At the r2SCAN level, Li2Mg3SnS6 [C2/m] shows a cell volume per atom of 18 Å^3/atom.

Experimentally, BaFe2O4 (hexagonal, P63/mmc) has a density of 4.78 g/cm³ (298 K, X-ray). At the r2SCAN+U level, BaFe2O4 [P21] shows a ρ of 4.57 g/cm^3 and a formation energy ΔE_cp relative to the most competing phases of 12 meV per atom.

As measured, LaP (Fm-3m) has a volume of 27.34 Å³/atom (diffraction). According to HSEsol, the lanthanum phosphide LaP [P6₃/mmc, #194] has a cell volume per atom of 27 Å^3/atom.

At the vdW-DF3-opt2 level, the lead scandium selenide PbSc₂Se₄ [R3̄m, #166] shows an E_f of -1.3 eV atom⁻¹.

According to r2SCAN, the magnesium titanium tin nitride Mg₃TiSn₂N₆ [Pmc2₁, #26] has a calculated electronic band gap of 2.2 eV.

According to HSE06, Ag₂CdSiSeS₃ [Cm, #8] has a calculated electronic band gap of 1.8 eV.

At the r2SCAN level, NaLi₂Zr₃Se₄S₂ [Fddd, #70] shows a hyperbolic bandwidth of 0.69 eV, a chroma of 5, a CIELAB lightness of 51, an a* of 2, a CIELAB yellow-blue coordinate b* of -5 and a lowest principal plasma energy of 1.73 eV.

At the r2SCAN level, the cesium silver tantalum telluride Cs₂AgTaTe₄ [Fddd, #70] shows a bulk modulus of 13 GPa.

At the r2SCAN level, Be₂SnGeP₄ [Pmn2₁, #31] shows a ρ of 3.70 g/cm^3, a formation energy ΔE_cp relative to the most competing phases of 19 meV per atom and a cohesive energy of 3.84 eV atom⁻¹.

At the r2SCAN level, the tantalum rhodium boride Ta₇Rh₆B₈ [P6/m, #175] shows a cell volume per atom of 12 Å^3/atom.

According to r2SCAN+U, MnPtO4 [P21/c] has a bulk modulus of 127 GPa.

According to r2SCAN, Hg₂Sb₂O₇ [C2/c, #15] has a bulk modulus of 168 GPa.

At the HSE06 level, Pb2Hf7O16 [R-3] shows a calculated E_g^dir of 4.80 eV and a calculated E_g (with SOC) of 4.20 eV.

According to phonons alone in PBEsol, with the spins held in order, at 300 K, the Ni-Pd compound Ni₇Pd [Fm3̄m, #225] has a resistivity due to electron-phonon scattering at 300 K of 2.09 uOhm cm and an electronic mean free path ℓ (300 K, phonon scattering only) of 60.8 nm.

At the r2SCAN+rVV10 level, CuBeAuSiTe₄ [I4̄, #82] (temperature: 300) shows a max. principal κ_L (300 K, BTE, r2SCAN) of 1.92 W/(m·K), an average lattice thermal conductivity κ_L at 300 K without isotope scattering (Boltzmann transport equation, r2SCAN) of 1.79 W/(m·K), a r2SCAN BTE 4ph share of heat-carrying phonon scattering at T = 300 K of 21.2 %, a thermal-conductivity-weighted median phonon mean free path at 300 K from r2SCAN BTE calculations of 46.8 nm, a lattice thermal conductivity along the a axis at 300 K from the Boltzmann transport equation with r2SCAN of 1.92 W/(m·K) and a κ_ph(300 K) parallel to b from the Peierls–Boltzmann equation at the r²SCAN level of 1.92 W/(m·K).

According to r2SCAN, Na4Ag3Al10Si4 [P4/nmm] has a bulk modulus of 55 GPa.

At the Boltzmann equation in PET-MAD, on a structure that the potential relaxed and DFT didn't level, Cu₂BeSiSe₄ [I4̄2m, #121] (temperature: 300) shows a Tr(κ_L)/3 at 300 K (BTE, ML interatomic potential) of 8.27 W/(m·K), a phonon thermal conductivity in the direction of highest conductivity at 300 K from Boltzmann transport calculations with an ML potential of 8.87 W/(m·K), a min. principal κ_L (300 K, BTE, MLIP) of 7.06 W/(m·K), a lattice thermal conductivity anisotropy ratio κ_max/κ_min at 300 K (BTE, machine-learned potential) of 1.26, a κ_L,avg (300 K, isotopically pure, BTE, MLIP) of 8.41 W/(m·K) and a mean relative phonon linewidth at 300 K (BTE, machine-learning potential) of 1.45 %.

Experimentally, Hg2GeTe4 (I-4) has a thermal conductivity of 1 W/(m K) (polycrystal, 323 K, less the electrons' part). According to r2SCAN+rVV10, Hg₂GeTe₄ [I4̄, #82] (temperature: 300) has a max. principal κ_L (300 K, BTE, r2SCAN) of 1.25 W/(m·K), an average lattice thermal conductivity κ_L at 300 K without isotope scattering (Boltzmann transport equation, r2SCAN) of 1.11 W/(m·K), a r2SCAN BTE 4ph share of heat-carrying phonon scattering at T = 300 K of 17.1 %, a thermal-conductivity-weighted median phonon mean free path at 300 K from r2SCAN BTE calculations of 58.4 nm, a lattice thermal conductivity along the a axis at 300 K from the Boltzmann transport equation with r2SCAN of 1.25 W/(m·K) and a κ_ph(300 K) parallel to b from the Peierls–Boltzmann equation at the r²SCAN level of 1.25 W/(m·K).

At the r2SCAN level, the iron indium tin oxide FeInSn₂O₆ [R3, #146] shows a spectrally averaged (700–1350 nm) volume-normalised absorption of a small nanosphere in water of 27.7 μm² per μm³ and a spectrally averaged (400–700 nm) volume-normalised absorption of a small nanosphere in water of 6.4 μm² per μm³.

At the r2SCAN level, the scandium magnesium boride Sc₂MgB₆ [Cmmm, #65] shows a cell volume per atom of 10 Å^3/atom.

At the r2SCAN+U level, Cs2RbFeF6 [Fm-3m] shows a calculated E_g^dir of 4.07 eV.

At the r2SCANh level, Li₅Sc₄MoIr₄AuSn₅ [I4̄, #82] shows a cell volume per atom of 16 Å^3/atom.

According to LDA, Cr₂SiO₅ [I4₁/amd, #141] (compare: mixture) has a LDA equilibrium volume of 10.33 Å^3/atom, a LDA formation energy of -2.501 eV atom⁻¹ and a highest LDA on-site magnetic moment of 2.14 μB.

At the r2SCAN level, the copper zinc indium sulfide Cu₂ZnIn₂S₅ [Cm, #8] shows a max. principal κ_L (300 K, BTE, r2SCAN) of 8.69 W/(m·K), an average lattice thermal conductivity κ_L at 300 K without isotope scattering (Boltzmann transport equation, r2SCAN) of 8.21 W/(m·K), a r2SCAN BTE 4ph share of heat-carrying phonon scattering at T = 300 K of 19.3 %, a thermal-conductivity-weighted median phonon mean free path at 300 K from r2SCAN BTE calculations of 180.8 nm, a lattice thermal conductivity along the a axis at 300 K from the Boltzmann transport equation with r2SCAN of 8.00 W/(m·K) and a κ_ph(300 K) parallel to b from the Peierls–Boltzmann equation at the r²SCAN level of 8.69 W/(m·K).

According to r2SCAN, CaB₂C₁₄ [Imm2, #44] has a shear modulus of elasticity of 86 GPa and an elastic modulus of 202 GPa.

According to r2SCAN+U, the silver nickel vanadium oxide AgNiVO₄ [Pnma, #62] has a total magnetic moment per atom of 0.0 Bohr magnetons per atom.

According to r2SCAN, the scandium titanium nitride ScTi₅N₆ [C2/m, #12] has a ρ of 5.23 g/cm^3, a formation energy ΔE_cp relative to the most competing phases of 9 meV per atom, a cohesive energy of 6.66 eV atom⁻¹ and a D(E_F) of 0.36 per eV per atom.

At the r2SCAN+rVV10 level, Ta3H2 [Cccm] shows a total magnetic moment per atom of 0.0 Bohr magnetons per atom.

According to HSE06, of the electrons alone, at long wavelengths, CuGeAsS [R3m, #160] has a birefringence Δn of 0.117 and a RI of 3.331.

At the r2SCAN+rVV10 level, LiBe₅(NO₂)F₁₂ [P1, #1] shows a total magnetic moment per atom of 0.0 Bohr magnetons per atom.

According to r2SCAN, Li₄Lu₂HfPt₉Be₃₈ [P3m1, #156] has an E_f of -0.5 eV atom⁻¹.

According to r2SCAN, the (121) surface plane of Ti-Al compound TiAl₄ [I4/m, #87] has a work function φ of 4.1 eV.